First-principles data

When Li8PbO6 (R-3) is measured, the volume is 9.24 Å³/atom (diffraction). Within HSE06, Li$_{8}$PbO$_{6}$ (lithium lead oxide) [R-3, No. 148] is found to have a cell volume per atom of 9 Å3/atom.
Within GGA-PBEsol, RaThN2 [P63/mmc] (temperature: 300) is found to have a four-phonon scattering fraction for heat-carrying phonons at 300 K (BTE, PBEsol) of 9 % and a thermal-conductivity-weighted median phonon mean free path Λ$_{50}$ at 300 K (Boltzmann transport, PBEsol) of 9.7 nm.